r²SCAN gives NpZrF8 in I4122 a ΔE$_{f}$ of -3.96 eV atom⁻¹.
r²SCAN+U+rVV10 fit to orders, Monte Carlo gives cubic cesium cobalt trichloride (CsCoCl$_{3}$) in Pm$\bar{3}$m a Néel temperature from energy mapping of 176 K. In the lab, CsCoCl3 (CsNiCl3 type, P63/mmc) shows a Néel temperature of 20.8 K (upper of two magnetic transitions).
r²SCAN+D4 gives tetragonal Hf$_{5}$Nb$_{3}$Te$_{4}$ in P4mm a volume of 23.8 Å³ per atom.
HSE06 gives PrZn3As3 in P63/mmc (remark: 4f levels left out) a calculated direct gap E$_{g}$^dir of 1.17 eV.
r²SCAN gives hexagonal ScIrAl in P$\bar{6}$2m a B$_{0}$ of 147 GPa.
r²SCAN predicts that orthorhombic ZnMn$_{4}$S$_{5}$ in Imm2 has a net spin moment of 0.00 μ_B/atom.
r²SCAN gives tetragonal YNpCN in P4/nmm a largest site-resolved magnetic moment of 2.68 μB, a volume magnetization μ$_{0M}$ of 0.00 T and a magnitude of the spin polarisation P at the Fermi energy of 0.0 %.
r²SCAN+U predicts that rhombohedral ScCr(BO$_{3}$)$_{2}$ in R$\bar{3}$ has a calculated bandgap of 3.08 eV.
HSE06 gives LiY2AsSe2 in P-3m1 a volume of 23.6 Å³ per atom.
r²SCAN+rVV10 gives Ba2Ca(BO3)2 in C2/m a G of 38 GPa and a Young's modulus E of 100 GPa.
r²SCAN predicts that rhombohedral MgGe(BO$_{3}$)$_{2}$ in R$\bar{3}$ has a ΔE$_{f}$ of -2.48 eV atom⁻¹.
r²SCAN+rVV10 gives Cl<sub>6</sub>PtRb<sub>2</sub> in Fm-3m, #225 a ρ of 4.06 g/cm^3, a decomposition energy ΔE$_{d}$ (compound minus competing phases) of -184 meV per atom and a cohesive energy of 3.29 eV atom⁻¹. As measured, it has a density of 3.94 g/cm³ (290.65 K).
r²SCAN predicts that tetragonal HgReF$_{6}$ in P4/m has a volume of 18.1 Å³ per atom.
PBE gives tetragonal Zr$_{2}$PdAu$_{3}$Zn$_{2}$ in P$\bar{4}$m2 a net spin moment of 0.00 μ_B/atom.
r²SCAN predicts that hexagonal Hf$_{2}$V$_{3}$Ru in P6$_{3}$/mmc has a G of 65.8 GPa and a Young's modulus E of 176 GPa.
r²SCAN+U gives monoclinic NdMnReO$_{6}$ in Pc a ρ of 6.73 g/cm^3.
r²SCAN gives cubic Ba$_{2}$CaBiO$_{6}$ in Fm$\bar{3}$m a ΔE$_{f}$ of -2.24 eV atom⁻¹.
r²SCAN predicts that tetragonal Ba$_{2}$PmNbO$_{6}$ in I4/m has a volume of 15.7 Å³ per atom.
r²SCAN gives tetragonal ZrCoGe in P4/nmm a largest site-resolved magnetic moment of 0.97 μB, a volume magnetization μ$_{0M}$ of 0.21 T, a magnitude of the spin polarisation P at the Fermi energy of 23 % and a lowest energy among non-FM spin configurations, referenced to FM of 12 meV per magnetic atom.
a Pourbaix diagram (r²SCAN, with tabulated energies of ions and oxides) predicts that hexagonal TlSr$_{2}$O$_{3}$Cl in P$\bar{6}$m2 (pH: 7) has a ΔG$_{pbx}$ (pH 7, 1.23 V) of 0.46 eV atom⁻¹ and a mole fraction of constituent elements other than O and H leached or evolved as gas at 1.23 V, pH 7 of 75 %.
r²SCAN+U gives monoclinic cobalt metaborate (CoB$_{2}$O$_{4}$) in P2$_{1}$/c a volume of 8.7 Å³ per atom.
r²SCAN+U gives CoGeO3 in R3c a ΔE$_{f}$ of -1.61 eV atom⁻¹.
r²SCAN+rVV10 predicts that KVOF3 in Pc has a ρ of 3.22 g/cm^3, a decomposition energy ΔE$_{d}$ (compound minus competing phases) of 50 meV per atom and a cohesive energy of 4.97 eV atom⁻¹.
r²SCAN predicts that monoclinic PbGe$_{2}$O$_{6}$ in C2/m has a volume of 11.3 Å³ per atom.
r²SCAN+D4 predicts that Si2I3Br2 in P-1 has a net spin moment of 0.00 μ_B/atom.
PBE predicts that orthorhombic Cs$_{2}$ZrSe$_{3}$ in Cmcm has a ρ of 4.24 g/cm^3 and a cohesive energy of 3.99 eV atom⁻¹.
r²SCAN gives orthorhombic LaYPdTe$_{2}$S in Cmcm a net spin moment of 0.00 μ_B/atom.
r²SCAN predicts that MnFePd2 in I4/mmm has a net spin moment of 0.00 μ_B/atom.
r²SCAN predicts that NaScGe2O6 in Pmc21 (no spin) has a volume of 9.7 Å³ per atom. Experiment gives NaScGe2O6 (C2/c) a volume of 12.38 Å³/atom (293 K, diffraction).
r²SCAN predicts that hexagonal Re$_{2}$RuB$_{2}$ in P6$_{3}$/mmc (spin polarization neglected) has a volume of 11.2 Å³ per atom.
HSE06+D3 predicts that tetragonal CsTlO$_{2}$ in I$\bar{4}$2d has a volume of 21.0 Å³ per atom.
r²SCAN predicts that monoclinic Na$_{2}$MgC$_{4}$ in C2/m has a ΔE$_{f}$ of 0.17 eV atom⁻¹.